Computed values

| formula | symmetry | case | expt. | method | remark | result |
|---|---|---|---|---|---|---|
| monoclinic CaLa2Ni4Ga2 | C2/m, No. 12 | - | - | DFT (PBEsol) | - | ΔH_f -0.46 eV atom⁻¹ |
| C15 ZrMo2 | Fd-3m, No. 227 | - | a = 7.58 Å | DFT (r2SCAN) | - | unit cell dimension a 7.598 Å |
| β-MoB2 | R-3m | Mg substituting for Mo, 1 in 8 | - | DFT (r2SCAN) | - | unit cell dimension a 3.014 Å; c 21.00 Å; ⟨d⟩ from the doped site to its 10 NNs 2.373 Å; change in cell volume per atom 0.621 % |
| (110)-oriented cubic AuAgSb surface | F-43m, No. 216 | 4.5 Å thick | - | HSEsol | doubtful: it includes the strain energy of another functional's geometry | surface energy 0.73 J/m² |
| tetragonal ZrTi2Si2 | P4/mbm, No. 127 | - | - | PET-OMAD-S (machine-learned potential) | - | ΔH_f -0.83 eV atom⁻¹ |
| Co8CN3 | C2/m | - | - | OFR2 | doubtful: it includes the strain energy of another functional's geometry | alloy formation enthalpy from the Pnnm parent compounds Co2N and Co2C -6.269 meV/atom |
| In7GaP5As3 | P3m1 | neutral In vacancy (site 1 of 7), 48-atom cell, from the pure elements | - | DFT (r2SCAN) | - | E_form 4.43 eV |
| (010)-oriented anticotunnite lithium sulfide surface | - | 9.4 Å thick | - | rVV10 | - | electron affinity χ 2.22 eV |
| Sr2Pd3ZnGa4 | P-4m2 | - | - | BEEF-vdW | - | DOS within ~0.4 eV of E_F 0.509 states/eV per atom |
| Zr2SeTe3 | - | Nb(Zr) center (next to 6 Te) in a sheet, 1/12 substitution | - | WC | - | calculated E_gap (HOMO-LUMO) 0.000 eV |
| Ca2MgPd4Sb3 | P-4m2 | neutral Ca-on-Sb antisite (5-fold site), 30-atom cell, from the pure elements | - | hybrid DFT (HSE06) | doubtful: it includes the strain energy of another functional's geometry | E_form 1.11 eV |
| (001)-oriented monoclinic NaFeGe2O6 surface | C2/c, No. 15 | 10.5 Å thick | - | DFT (r2SCAN) | not the ground state | E_vac − E_VBM 6.61 eV |